{"formula": "tetragonal aluminum tantalate (AlTaO4)", "sg": "P-4m2", "xc": "revPBE", "remark": "doubtful", "reciprocal of the direction-averaged inverse hole effective mass [mₑ]": 1.044}
{"formula": "zinc-blende silicon carbide", "case": "-1% isotropic strain within the (111) plane", "xc": "EDIP (force field)", "cell volume per atom [Å3/atom]": 10.2, "expt.": "unstrained SiC (F-43m): volume 10.35 Å³/atom (diffraction)"}
{"formula": "α-Si3N4", "sg": "P31c", "case": "+1.5% biaxial strain in the (0001) plane, other dimensions held", "xc": "DFT (PBEsol)", "calculated Eg^dir [eV]": 4.486, "expt.": "unstrained Si3N4 (P31c): optical gap 5.6 eV (powder, diffuse reflectance edge)"}
{"formula": "MnP-type zirconium monotelluride", "xc": "DFT (PBEsol)", "E_f [eV/atom]": -0.96}
{"formula": "tetragonal ordered Hf0.25Zr0.75O2", "sg": "P-42m", "case": "+2% (001) biaxial strain, out-of-plane dimension fixed", "xc": "DFT (PBEsol)", "remark": "without LO-TO splitting", "highest phonon wavenumber at q = 0 (without LO–TO splitting) [1/cm]": 676}
{"formula": "rhombohedral In5PAs2Sb2", "sg": "R3m", "case": "at 2 GPa", "xc": "PBE+D3(BJ)", "cell volume per atom [Å3/atom]": 29.6}
{"formula": "GeTeO4", "sg": "Cmmm", "xc": "PET-MAD-S 1.6 (machine-learned potential)", "cell volume per atom [Å3/atom]": 11.9}
{"formula": "rhombohedral NaBiH6", "sg": "R-3", "case": "+0.75% isotropic strain within the (0001) plane", "xc": "DFT (PBEsol)", "remark": "doubtful", "N(E) within ~0.2 eV of EF [states/eV per atom]": 0.074}
{"formula": "monoclinic CoPd2NiGe4", "sg": "Pm", "case": "at 9 GPa", "xc": "DFT-LDA", "longest center-to-vertex distance in the Co coordination polyhedron [Å]": 2.869, "relative volume change [%]": -4.719}
{"formula": "HfPd2Te4Se2", "sg": "P3m1", "case": "+1.6% biaxial strain in the (0001) plane, other dimensions held", "xc": "DFT-LDA", "N(E) within ~0.2 eV of EF [states/eV per atom]": 0.488}
{"formula": "trigonal TaW3Mo2N6", "sg": "P3m1", "case": "+1.6% isotropic strain within the (0001) plane", "xc": "PET-OMat-S (machine-learned potential)", "strain-induced change in total energy [meV atom⁻¹]": 8.652, "mean biaxial stress (tension positive) [GPa]": 8.201}
{"formula": "Sn2CSe6", "sg": "C222", "xc": "DFT (PBEsol)", "cell volume per atom [Å3/atom]": 33.0}